First-principles data

formula & space group & system & theory & result & experiment \\
\hline
Ba$_{3}$In$_{2}$O$_{6}$ & I4/mmm, No. 139 & uniaxial strain ε = -0.75% along [100] & r2SCAN & lattice constant c 21.68 Å; density 6.401 g/cm³; mean distance to the nearest neighbour 2.254 Å; shortest distance from Ba to its first shell of neighbours 2.562 Å; longest distance from Ba to its first shell of neighbours 2.785 Å; mean transverse strain 0.308 % & unstrained Ba3In2O6 (I4/mmm): a = 4.192, c = 21.689 Å (diffraction) \\
AlCo$_{3}$Mo$_{2}$ & P4/mmm, No. 123 & - & PET-OMat-S (machine-learned potential) & elastic Debye temperature 519.6 K & - \\
Mg2SnS4 & I-42m & +2.4% biaxial strain in the (100) plane & r2SCAN & energy relative to the unstrained cell 3.363 meV/atom; mean in-plane stress, positive in tension 0.888 GPa & - \\
Fe$_{5}$Pd$_{4}$Ru & Cmmm, No. 65 & -3% isotropic strain within the (100) plane & r2SCAN & density of states within about 0.2 eV of the Fermi level 0.793 states/eV per atom; spin polarisation near the Fermi level -23.65 %; largest spin moment on one atom 3.148 μB & - \\
Ti2TaV3C4 & P-3m1 & - & HSE06 & density of states within about 0.2 eV of the Fermi level 0.316 states/eV per atom; spin polarisation near the Fermi level 17.83 %; largest spin moment on one atom 1.039 μB & - \\
AgIr$_{4}$Pt$_{2}$Ru & R-3m, No. 166 & cell parameters taken from RuPt$_{2}$AgCu$_{4}$ & r2SCAN & mean distance to the nearest neighbour 2.580 Å; mean distance from the Ir site to its 8 nearest neighbours 2.598 Å & - \\
CaO$_{8}$P$_{2}$Pb & C2/c, No. 15 & - & r2SCAN & onset of strong absorption (10 per μm) 2.978 eV; reflectance at 589 nm 11.44 %; refractive index at 589 nm 2.022; extinction coefficient at 589 nm 0.012; refractive index at 193 nm 1.560; extinction coefficient at 193 nm 0.165 & - \\
Bi$_{2}$O$_{2}$Te (bismuth oxytelluride) & I4/mmm, No. 139 & shear strain of +1.5% between the [100] and [001] directions & PBEsol & density of states within about 0.2 eV of the Fermi level 0.058 states/eV per atom; energy relative to the unstrained cell 0.451 meV/atom; shear stress 0.481 GPa & - \\